Calculated properties

- MnFe2 in P-3m1: DFT-PBEsol net moment 1.6 μB/atom
- AgCa2LiCl6 in R3, at 1 gigapascals: DFT-HSE06 onset of strong absorption (10 per μm) 6.862 eV, reflectance at 589 nm 7.140 %, refractive index at 589 nm 1.729, extinction coefficient at 589 nm 0.000, refractive index at 193 nm 2.142, extinction coefficient at 193 nm 0.077
- ordered Cs2AgP0.5As0.5 in Amm2, +0.8% biaxial strain parallel to (100): MGGAC computed band gap 1.5 eV
- In3PtAg in P2/m: PET-OMat-S (machine-learned potential) energy of formation -0.2 eV/atom
- WV4C4P in R-3m: r²SCAN+rVV10 energy of formation -0.5 eV/atom
- B3Al5As3P5 in R3m: PET-MAD-S 1.6 (machine-learned potential) shear modulus (Hill average) 59.45 GPa, Young's modulus (Hill average) 146.9 GPa, elastic constant C11 167.8 GPa, elastic constant C12 47.70 GPa, elastic constant C13 45.55 GPa, elastic constant C33 226.9 GPa
- Cu5Cr in Cmmm, same cell size and shape as CrNi5: DFT-PBEsol density of states within about 0.2 eV of the Fermi level 0.510 states/eV per atom, spin polarisation near the Fermi level 5.16 %, largest spin moment on one atom 2.836 μB, orbital moment of the most magnetic element -0.012 μB
- ZnLi2GeS2Se2 in Fmm2: DFT-HSE06 computed smallest direct gap 2.415 eV
- MnMgSi in P4/nmm, +2.4% strain along [001], no Poisson relaxation: DFT (LDA) density of states within about 0.2 eV of the Fermi level 0.492 states/eV per atom, spin polarisation near the Fermi level -18.41 %, largest spin moment on one atom 2.142 μB
- Co2Fe3Pd2 in Imm2: MACE-MPA-0 (machine-learned potential) shear modulus (Hill average) 56.57 GPa, Young's modulus (Hill average) 151.6 GPa, Poisson's ratio (Hill average) 0.340, longitudinal speed of sound in a polycrystal 5.045 km/s, transverse speed of sound in a polycrystal 2.487 km/s, elastic Debye temperature 354.2 K
- rhombohedral molybdenum disulfide, [1-100]–[0001] shear strain: +1.5%: non-SCC DFTB+LJ (tight binding) hole mass (harmonic mean over directions) 0.738 m_e; vs observed: unstrained MoS2 (2H, P63/mmc): hole mass 0.8 m_e (in the basal plane, 20 K, ARPES)
- PbSrSSe in R3m: DFT-PBEsol mean electron mass 0.22 m_e